Computed values

reedmergnerite (NaSi3BO8) was studied in MS2, where its atomic volume equals 11.3 Å^3/atom. In the lab, it shows a volume of 11.33 Å³/atom (diffraction).
potassium metaborate [R-3c] was studied in B3LYP, where its atomic volume equals 14.9 Å^3/atom. In the lab, it shows a volume of 14.37 Å³/atom (diffraction).